DFT results

compound	symmetry	system	theory	remark	result	measured
hexagonal Zr5GaSn3 intermetallic	P6_3/mcm, No. 193	Hf_Zr (8-fold site), 1-in-20 replacement	PET-OMAD-S (machine-learned potential)	-	ΔE_sub 0.27 eV	-
rhombohedral LuBiO3 (lutetium bismuth oxide)	R3c, No. 161	(11-20) surface, t_film = 8.8 Å	HISS	-	E_vac − E_CBM 2.94 eV	-
rhombohedral Pt2PdGe4 (platinum palladium germanide)	R-3m, No. 166	(11-20) surface, t_film = 9.9 Å	DFT-r2SCAN	-	γ_surf 0.99 J m⁻²	-
tetragonal La2Pd2In intermetallic	P4/mbm, No. 127	V_La⁰, calculated in a cell of 30 atoms	MN15-L	-	DOS within ~0.4 eV of E_F 0.665 states/eV per atom	-
RhPt2Bi4	C2/m	(001) surface, 6.1 Å film	DFT-HSE06	-	work function φ 4.04 eV	-
monoclinic Y6PtTe3S2	C2/m, No. 12	Br_S, 1-in-8 replacement	BEEF-vdW	-	DOS within ~0.4 eV of E_F 0.471 states/eV per atom	-
trigonal Ti2AgCu3 intermetallic	P3m1, No. 156	-	EAM (force field)	-	Hill shear modulus 32.57 GPa; Young's modulus E in the Hill approximation 88.62 GPa; elastic stiffness c11 144.4 GPa; elastic stiffness c12 97.58 GPa; elastic stiffness c13 70.08 GPa; elastic stiffness c33 190.5 GPa	-
trigonal Fe3Co2Ni intermetallic	P3m1, No. 156	(11-20) surface, t_film = 4.9 Å	DFT-HSE06	not the ground state	work function φ 4.18 eV	-
trigonal Mg2PbF6 (magnesium lead fluoride)	P-31m, No. 162	(10-11) surface, t_film = 10.3 Å	DFT-HSE06	-	E_vac − E_VBM 8.42 eV	-
Y2CoAl	P4/mmm	-	DFT-r2SCAN	-	net spin moment 0.21 μB per atom	-
monoclinic LuBiO4 (lutetium bismuth oxide)	P2/c, No. 13	-	DFT-HSE06	doubtful	computed min. direct gap 2.368 eV	-
monoclinic NiCu8Al3 intermetallic	C2, No. 5	Au_Cu (site 5 of 5), 1-in-32 replacement	vdW-DF2	-	DOS within ~0.4 eV of E_F 0.338 states/eV per atom	-
ordered InP0.8Sb0.2	-	(010)-cut slab, ~11 Å thick ({110} of the parent cubic lattice), outermost P replaced by As	DFT-r2SCAN	-	E_vac − E_CBM 3.97 eV	-
rhombohedral Fe3Ga2 intermetallic	R-3m, No. 166	-	EV93	-	net spin moment 1.20 μB per atom	-
tetragonal Hf2Zr3C2N3	I4/mmm, No. 139	(110) surface, t_film = 9.2 Å	DFT-r2SCAN	-	γ_surf 1.62 J m⁻²	-
orthorhombic NiGe	Pnma, No. 62	(110) surface, t_film = 4.3 Å	optB86b-vdW	doubtful: it includes the strain energy of another functional's geometry	γ_surf 1.55 J m⁻²	-
triclinic VSnSe4 (vanadium tin selenide)	P-1, No. 2	-	r2SCAN+D3(BJ)-ATM	-	computed energy band gap 0.00 eV	-
tetragonal ordered W0.8Mo0.2	I4/m, No. 87	(100) surface, t_film = 3.5 Å	DFT-HSE06	-	work function φ 4.37 eV	-
half-Heusler MgCuSb	F-43m	neutral Mg vacancy, 24-atom cell, from the pure elements	DFT-r2SCAN	-	ΔE_f 0.96 eV	-
In4GaTe3Se2	R-3m	(11-20) surface, 4.2 Å film	WC	-	computed energy band gap 0.00 eV	-
rhombohedral GeTiSe3	R-3, No. 148	2D sheet, 1 ML	r2SCAN+rVV10	-	net spin moment 0.06 μB per atom	-
Co	P6/mmm	-	DFT (LDA)	-	average volume per atom 10.2 Å³/atom	Co (Fm-3m): volume 11.13 Å³/atom (291 K, diffraction)
Hf8NbC6	C2/m	-	PET-OMAD-S (machine-learned potential)	-	transverse wave speed c_T in a polycrystalline solid 3.050 km/s; Debye temperature from elastic constants 413.1 K	-
tetragonal Ni5SbGe2S8	I-4m2, No. 119	well-separated dopants	DFT-r2SCAN	doubtful	pair association energy (negative favors association) -0.157 eV	-
monoclinic Ti3V2C5 (titanium vanadium carbide)	C2/m, No. 12	Vac_V⁰, 30-atom simulation cell, with respect to the elemental phases	DFT-HSE06	doubtful: it includes the strain energy of another functional's geometry	ΔE_f 7.10 eV	-
trigonal TaMoAs2 (tantalum molybdenum arsenide)	P-3m1, No. 164	(10-10) surface, t_film = 8.6 Å	DFT-PBEsol	-	DOS within ~0.2 eV of E_F 0.778 states/eV per atom	-
triclinic AlZn5SeTe5	P1, No. 1	small pair separation	OFR2	doubtful: it includes the strain energy of another functional's geometry	pair association energy (negative favors association) -1.029 eV	-
orthorhombic LiSrBi intermetallic	Pnma, No. 62	Bi_Sr⁰, 24-atom simulation cell, with respect to the elemental phases	DFT-r2SCAN	-	ΔE_f 2.95 eV	-
rhombohedral YScCSe	R3m, No. 160	Sc_Y⁰, 64-atom simulation cell, with respect to the elemental phases	DFT-PBEsol	-	ΔE_f 0.08 eV	-
orthorhombic HfRhSi (hafnium rhodium silicide)	Pnma, No. 62	-	MS0	doubtful: it includes the strain energy of another functional's geometry	heat of formation -1.02 eV per atom	-
orthorhombic Zr12Mn2CuAu intermetallic	Cmmm, No. 65	-	PET-OMat-S (machine-learned potential)	-	heat of formation -0.10 eV per atom	-
hexagonal Y3IrCuNiAl3	P-6, No. 174	-	AM05	-	heat of formation -0.61 eV per atom	-